Computed values

DFT (r2SCAN) predicts that Ta3NbO10 (Pm) has a volume of 17.3 Å³/atom. SevenNet-l3i5 (machine-learned potential) gives Lu3InAl4O12 (R3) a volume of 10.4 Å³/atom. DFT-PBE gives wurtzite AlP (P63mc) a volume of 20.9 Å³/atom. DFT-PBE gives Pd2Pt2GeSi3 (Pm) a volume of 15.6 Å³/atom. PET-OMat-S+D3(BJ) (machine-learned potential) predicts that Tl3Al3P3Sb2As (P31m) has a volume of 27.1 Å³/atom. DFT-PBEsol predicts that weberite-type La3TaO7 has a volume of 14.7 Å³/atom. DFT-PBEsol predicts that Sc2InGaO6 (R3) has a volume of 11.3 Å³/atom. rev-vdW-DF2 predicts that 2H-WTe2 (P63/mmc) has a volume of 25.6 Å³/atom. MACE-MPA-0 (machine-learned potential) gives Cu2NiSn (Pmn21) a volume of 13.8 Å³/atom. Experimentally, Cu2NiSn (Fm-3m) has a volume of 13.26 Å³/atom (diffraction). PET-MAD-S 1.6 (machine-learned potential) gives K3Au3Sb2 (R-3m) a volume of 30.6 Å³/atom. In experiments on it, the volume is 29.83 Å³/atom (diffraction). DFT-PBEsol gives HfTiSi4 (Pm) a volume of 14.9 Å³/atom. PET-MAD-S 1.6+D3(BJ) (machine-learned potential) gives Al3GaPN3 (P63mc) a volume of 12.6 Å³/atom. PET-MAD-S 1.6 (machine-learned potential) gives In2Ga2SbP3 (R3m) a volume of 24.9 Å³/atom. DFT-PBE predicts that PtNiAl2 (Pmmm) has a volume of 13.4 Å³/atom. PET-MAD-S 1.6 (machine-learned potential) predicts that PbCdSSe (R3m) has a volume of 28.9 Å³/atom. DFT-PBE gives GeSi7 (Fmm2) a volume of 20.9 Å³/atom. DFT (r2SCAN) gives SrCa (P4/mmm) a volume of 49.8 Å³/atom. PET-OMat-S (machine-learned potential) gives GeSiO4 (Cmmm) a volume of 8.9 Å³/atom. DFT-PBEsol gives Th2Cu (I4/mcm) a volume of 24.4 Å³/atom. In the lab, Th2Cu (I4/mcm) shows a volume of 26.00 Å³/atom (diffraction). PET-OMat-S (machine-learned potential) predicts that TaV3Nb2N6 (P-6) has a volume of 10.7 Å³/atom. DFT-PBE gives K5AuSb2 (R-3m) a volume of 37.4 Å³/atom. SevenNet-l3i5 (machine-learned potential) predicts that Ti3NbAl2C2 (P3m1) has a volume of 14.2 Å³/atom. PET-OMAD-S (machine-learned potential) gives RhPbBi (Ima2) a volume of 22.1 Å³/atom. SevenNet-l3i5+D3(BJ) (machine-learned potential) gives Cs2CdSe2O6 (R-3m) a volume of 19.1 Å³/atom. Experimentally, Cs2CdSe2O6 (R-3m) has a volume of 18.52 Å³/atom (298 K, diffraction). DFT-PBEsol predicts that CsPbCl3 (Pnma) has a volume of 32.3 Å³/atom. In the lab, CsPbCl3 (Pm-3m) shows a volume of 35.22 Å³/atom (diffraction). DFT (r2SCAN) predicts that Sn2SbBr (P-6m2) has a volume of 32.2 Å³/atom. DFT-PBE gives YNbO4 (P21) a volume of 12.3 Å³/atom. In the lab, YNbO4 (C2/c) shows a volume of 12.36 Å³/atom (diffraction). PET-OMat-S (machine-learned potential) predicts that InSb has a volume of 36.5 Å³/atom. Measurements on it find a volume of 34.12 Å³/atom (diffraction). GFN1-xTB (tight binding) predicts that ZrTiSeS3 (Amm2) (remark: doubtful: it relaxed to a cell whose proportions differ from the given one's by over 8%) has a volume of 21.0 Å³/atom. DFT-PBE predicts that Al2PAs (P-4m2) has a volume of 22.2 Å³/atom. DFT-PBE gives Ge2N2O (Cmc21) a volume of 14.3 Å³/atom. Measurements on it find a volume of 13.68 Å³/atom (diffraction). PET-MAD-S 1.6 (machine-learned potential) predicts that InAl3N2AsP (Pm) has a volume of 16.7 Å³/atom.